DFT results

ZrSiGe2 in P3m1 was studied in DFT (LDA), where its DOS(EF) equals 0.300 states/eV per atom and its average electron speed at the Fermi level equals 1.912 10⁵ m/s. B5AlN6 in R3, rhombohedral (+2% [0001] uniaxial strain) was studied in DFT-PBE, where its strain energy equals 5.276 meV atom⁻¹ and its uniaxial stress (tension positive) equals 12.49 GPa. TaTiGeSi3 in C2 was studied in DFT-r2SCAN, where its density of electronic states g(E) within roughly 0.2 eV on either side of the Fermi level equals 0.257 states/eV per atom. Ni-diopside (CaNiSi2O6) (+2% [001] uniaxial strain) was studied in DFT-PBE, where its max. atomic spin moment ms equals 1.625 μB, its strain energy equals 1.952 meV atom⁻¹ and its uniaxial stress (tension positive) equals 3.056 GPa. Ni3Al4 in C2/m, monoclinic was studied in DFT-PBE, where its V/N equals 14.4 Å³/atom. YScInN3 in P3m1, trigonal was studied in GW (G₀W₀@PBE), where its theoretical band-gap energy equals 1.98 eV. Within DFT-PBEsol, a 2D sheet of In5GaSe6 (both in-plane lattice constants changed by +1.5%) (remark: doubtful) is found to have a hole effective mass (harmonic mean over directions) of 3.566 m0. Measurements on ScN (phase not stated) find a density of 4.21 g/cm³ (theoretical density, cubic). zinc-blende ScN in F-43m was studied in DFT-PBEsol, where its mass density equals 3.452 g/cm^3, its mean nearest-neighbour (NN) spacing equals 2.096 Å, its unit-cell edge length a equals 4.841 Å and its average nearest-neighbor distance at the 4-coordinate Sc site equals 2.096 Å. Li2Cd2NP in R3m, rhombohedral was studied in DFT (LDA), where its density of electronic states g(E) within roughly 0.2 eV on either side of the Fermi level equals 0.061 states/eV per atom. Ba2HfTaO6 in P4/mmm, tetragonal (-3.6% [001] uniaxial strain) was studied in DFT-PBE, where its avg. transverse strain εT equals 0.767 %. NiSi2 in Fm-3m (-1% uniaxial strain along [110]) was studied in GFN1-xTB (tight binding) (remark: without LO-TO splitting), where its maximum zone-center phonon frequency (no LO-TO splitting) equals 211 1/cm. zinc-blende HfC in F-43m, cubic was studied in DFT-PBEsol, where its theoretical band-gap energy equals 0.21 eV. Cu2CdSnO4 in P-3m1 (-0.75% biaxial strain in the (0001) plane) was studied in DFT-PBEsol, where its total magnetic moment per atom equals 0.07 μB per atom. Within DFT-PBE, Ta2WMoSi8 in Cmm2, orthorhombic (-2% (100) biaxial strain) is found to have a V/N of 13.7 Å³/atom. ordered Cd0.5Zn0.5Te in R3m, rhombohedral was studied in DFT-r2SCAN, where its V/N equals 31.8 Å³/atom. γ-TiCu in P4/nmm (at 6 GPa) was studied in DFT-PBE (remark: without LO-TO splitting), where its maximum zone-center phonon frequency (no LO-TO splitting) equals 316 1/cm. ordered HfS1.5Te0.5 in P3m1, trigonal was studied in r²SCAN+rVV10 (remark: doubtful: it includes the strain energy of another functional's geometry), where its enthalpy of formation equals -1.41 eV atom⁻¹. Experiment gives MnPtSn (F-43m) a = 6.263 Å (diffraction). Within DFT-PBEsol, half-Heusler MnPtSn in F-43m, cubic is found to have a unit-cell edge length a of 6.118 Å, a mass density of 10.69 g/cm^3, a mean nearest-neighbour (NN) spacing of 2.649 Å, a minimum first-shell coordination distance d_min of Mn of 2.649 Å and a maximum first-shell bond length around manganese of 2.649 Å. Ge4SSeTe2 in Pm was studied in rev-vdW-DF2, where its enthalpy of formation equals -0.17 eV atom⁻¹. Sn6SSe5 in P2/m, monoclinic (lattice parameters set to Pb6SSe5 values) was studied in DFT-PBE, where its mean nearest-neighbour (NN) spacing equals 3.074 Å and its average nearest-neighbor distance at the 6-coordinate Sn site equals 3.092 Å. A 2D sheet of Sb2SeTe2 (both in-plane lattice constants changed by +2.4%) was studied in DFT-PBE, where its hole effective mass (harmonic mean over directions) equals 0.483 m0, its strain energy equals 8.576 meV atom⁻¹ and its average in-plane stress σ2D (+ tensile, − compressive) equals 1.760 N/m. Within AM05, Ag3Au3Sn2 in R-3m, rhombohedral is found to have a density of electronic states g(E) within roughly 0.2 eV on either side of the Fermi level of 0.244 states/eV per atom. Within DFT (LDA), WVO4 in Pnc2, orthorhombic (remark: doubtful: it includes the strain energy of another functional's geometry) is found to have an enthalpy of formation of -2.47 eV atom⁻¹. As measured, unstrained Ag3AsS3 (R3c) has a band gap of 2.0 eV (approximate). Within HSE06@PBE, proustite (Ag3AsS3) (-3.6% (0001) biaxial strain) is found to have a theoretical band-gap energy of 1.71 eV.